DFT (r2SCAN) gives cubic Hg2AuBi in #216 (at 1.5 GPa) a density of states within about 0.2 eV of the Fermi level of 0.502 states/eV per atom and a mean Fermi velocity of 8.299 10⁵ m/s.

DFT (PBE) gives MgSnSTe in P4/mmm (at 0.5 GPa) a density of states within about 0.2 eV of the Fermi level of 0.097 states/eV per atom.

DFT (PBEsol) predicts that Mn2Fe3Pt3 in Pmm2 (on the lattice of Mn2Fe3Co3) has a density of states within about 0.2 eV of the Fermi level of 1.015 states/eV per atom, a spin polarisation near the Fermi level of -2.15 % and a largest spin moment on one atom of 1.284 μB.

DFT (PBEsol) gives tetragonal NbNiAl2 in #119 (biaxial ε∥ = -1.5%, (001) plane) a density of states within about 0.2 eV of the Fermi level of 0.844 states/eV per atom, an energy relative to the unstrained cell of 4.608 meV/atom and a mean in-plane stress, positive in tension of -3.457 GPa.

DFT (PBEsol) predicts that hexagonal Zr3Fe4Sb2 in #189 (at 6 GPa) has a density of states within about 0.2 eV of the Fermi level of 0.792 states/eV per atom.

DFT (PBEsol) gives CuAl5 in Amm2 a density of states within about 0.2 eV of the Fermi level of 0.402 states/eV per atom.

LDA+SOC predicts that RuCu3 in P4/mmm has a density of states within about 0.2 eV of the Fermi level of 0.795 states/eV per atom and a mean Fermi velocity of 4.202 10⁵ m/s.

PBE+D3(BJ) gives hexagonal TiMoS4 in #187 ((0001)-plane biaxial strain: -4.5%, cell clamped out of plane) a density of states within about 0.2 eV of the Fermi level of 0.187 states/eV per atom, an energy relative to the unstrained cell of 62.40 meV/atom and a mean in-plane stress, positive in tension of -13.17 GPa.

When Pt (Fm-3m) is measured, the shear modulus is 64.2 GPa (pure, drawn), the Young's modulus is 170 GPa (fcc), the C11 is 347 GPa (fcc) and the C12 is 245.8 GPa (single crystal, 300 K, inelastic X-ray scattering). DFT (PBE) gives Pt a density of states within about 0.2 eV of the Fermi level of 1.875 states/eV per atom, a mean Fermi velocity of 4.117 10⁵ m/s, a shear modulus (Hill average) of 53.40 GPa, a Young's modulus (Hill average) of 149.5 GPa, an elastic constant C11 of 307.4 GPa and an elastic constant C12 of 220.8 GPa.

DFT (PBE) predicts that BaSrHfNbO6 in F-43m has a density of states within about 0.2 eV of the Fermi level of 0.221 states/eV per atom.

In experiments on AuZn (Pm-3m), the C11 is 147.4 GPa (single crystal, experiment) and the C12 is 133.9 GPa (single crystal, experiment). DFT-LDA gives CsCl-type AuZn a density of states within about 0.2 eV of the Fermi level of 0.234 states/eV per atom, a mean Fermi velocity of 14.65 10⁵ m/s, a shear modulus (Hill average) of 25.72 GPa, a Young's modulus (Hill average) of 73.24 GPa, an elastic constant C11 of 167.8 GPa and an elastic constant C12 of 155.6 GPa.

LAK gives hexagonal AgSn2 in #191 (with the lattice vectors of AgBi2) a density of states within about 0.2 eV of the Fermi level of 0.452 states/eV per atom and a mean Fermi velocity of 8.879 10⁵ m/s.